Within PET-OMAD-S (machine-learned potential), Li3Y3Pd2PtSi3 [Imm2] is found to have an E$_f$ of -0.75 eV per atom.
InGeTe$_3$ [R$\bar{3}$] (ε$_{biax}$ = -3% in the (0001) plane) was studied in HSE06+D3, where its cell length a equals 6.905 Å, its lattice parameter c equals 22.28 Å, its ρ equals 6.177 g/cm³, its average nearest-neighbor distance equals 2.602 Å, its shortest Te–neighbor distance in the first coordination shell equals 2.546 Å and its longest center-to-vertex distance in the Te coordination polyhedron equals 2.546 Å. In the lab, unstrained InGeTe3 (R-3) shows a = 7.086, c = 21.206 Å (single crystal, 293 K, single-crystal X-ray diffraction).
TaCo2Pd [Pmmn] was studied in r2SCAN, where its ρ equals 12.66 g/cm³, its average nearest-neighbor distance equals 2.590 Å, its cell length a equals 4.329 Å, its b lattice parameter equals 5.344 Å, its lattice parameter c equals 4.595 Å and its mean bond length between the Co site and its 12 nearest neighbours equals 2.652 Å.
Lu$_3$O$_4$Br [P4/mmm] was studied in MACE-MPA-0 (machine-learned potential), where its volume equals 16.0 Å^3/atom.
Within PET-OMat-S (machine-learned potential), bismuth orthoniobate [Cmc2$_1$] (+1% axial strain in the [100] direction) is found to have a volume of 14.7 Å^3/atom. When unstrained BiNbO4 (P-1) is measured, the volume is 13.55 Å³/atom (diffraction).
sodium molybdenum indium fluoride (NaMoIn$_2$F$_6$) [P4/mmm] (ordered, space group P4/mmm, 67% unlike pairs) was studied in r2SCAN, where its highest spin magnetic moment among all atomic sites equals 2.552 μ_B and its E − E(Fm$\bar{3}$m ordering) equals 64.41 meV atom⁻¹.
Within EAM (force field), L12 Pt3Ag [Pm-3m] (-0.5% uniaxial strain along [110]) is found to have a volume of 15.0 Å^3/atom. In experiments on unstrained Pt3Ag (Pm-3m), the volume is 14.83 Å³/atom (diffraction).
huanzalaite (magnesium wolframate) was studied in QSGW, where its calculated VBM–CBM gap equals 6.28 eV. In the lab, it shows a band gap of 4.06 eV (wolframite, direct, optical absorption).
Within r2SCAN+SOC, SnPb2TeO4Br2 [Amm2] (+1.2% biaxial strain in the (100) plane) is found to have a harmonic average of the effective mass of holes over crystal directions of 1.193 m_0, an E(ε) − E(0) of 1.645 meV atom⁻¹ and a mean biaxial stress (tension positive) of 1.046 GPa.
Within r2SCAN, bismuth tungsten oxide (Bi$_6$WO$_{12}$) [R$\bar{3}$] is found to have a harmonic average of the effective mass of holes over crystal directions of 1.051 m_0.
elemental sulfur [P2$_1$/c] (ε$_{biax}$ = +2% in the (010) plane) was studied in r2SCAN+D3(BJ), where its cell length a equals 9.912 Å, its b lattice parameter equals 7.549 Å, its lattice parameter c equals 9.504 Å, its ρ equals 2.146 g/cm³, its average nearest-neighbor distance equals 2.002 Å and its shortest S–neighbor distance in the first coordination shell equals 1.973 Å. As measured, S (P21/c) has a = 9.68, b = 7.641, c = 9.409 Å (163 K, X-ray structure analysis, on the paper's own axes). As measured, unstrained S (monoclinic, P21/c) has a density of 2 g/cm³ (298 K).
AgAuSiSSe$_2$ [P2$_1$] was studied in HSE06 (remark: doubtful: the cells may differ in a second way, such as a distortion that only some of them made, so their differences needn't come from the stated change), where its calculated lowest direct bandgap equals 3.015 eV and its median optical transition energy E$_{med}$ equals 6.331 eV.
intermetallic ZrWCr$_4$ [Pmma] was studied in PET-OMat-S (machine-learned potential), where its incompressibility equals 215 GPa.
Within r2SCAN, Mg$_2$In$_4$AlZnSn$_4$ [I222] is found to have a volume of 24.8 Å^3/atom.
intermetallic LiNbRuPb [F$\bar{4}$3m] was studied in PET-OMat-S+D3(BJ) (machine-learned potential), where its incompressibility equals 156 GPa.
intermetallic Cu$_2$In [Pnma] was studied in optPBE-vdW, where its DOS near E$_F$ (about ±0.4 eV) equals 0.267 states/eV per atom.
Hf2SnSSe5 [Cm] was studied in r2SCAN+rVV10 (remark: doubtful: it includes the strain energy of another functional's geometry), where its E$_f$ equals -1.18 eV per atom.
cesium gadolinium sulfide (CsGdS$_2$) [P6$_3$/mmc] was studied in LDA, where its calculated VBM–CBM gap equals 1.64 eV.
cesium barium iridium oxide (Cs$_2$BaIrO$_4$) [I$\bar{4}$m2] was studied in SevenNet-0 (machine-learned potential) (remark: not the ground state), where its E$_f$ equals -1.47 eV per atom.
Within PET-OMat-S (machine-learned potential), Ru2As2TeSe [P-1] is found to have an arithmetic mean of the Voigt and Reuss shear moduli of 76.86 GPa, an aggregate Young's modulus Y (VRH) of 191.2 GPa, a ν$_{VRH}$ of 0.244, a longitudinal sound velocity v$_l$ (polycrystalline) of 5.316 km s⁻¹, a speed of sound (shear waves, polycrystal) of 3.095 km s⁻¹ and a Debye temperature from elastic constants of 381.3 K.
NaMgSbCl$_6$ [P312] was studied in r2SCAN, where its arithmetic mean of the Voigt and Reuss shear moduli equals 10.44 GPa, its aggregate Young's modulus Y (VRH) equals 27.34 GPa, its single-crystal elastic constant C11 equals 46.71 GPa, its single-crystal elastic constant C12 equals 24.15 GPa and its single-crystal elastic constant C13 equals 14.31 GPa.
intermetallic Sc$_4$Ag$_2$TlAl [R$\bar{3}$m] was studied in HSE06 (remark: doubtful: it includes the strain energy of another functional's geometry), where its E$_f$ equals -0.39 eV per atom.
urea (CH4N2O) [P-421m] (at 2 GPa) was studied in GLLB-SC, where its m$_e$* equals 2.78 m_0.
SnGeCSi$_5$ [P222] (+3% axial strain along [001] at fixed cross-section) was studied in SCAN, where its DOS near E$_F$ (about ±0.2 eV) equals 0.123 states/eV per atom.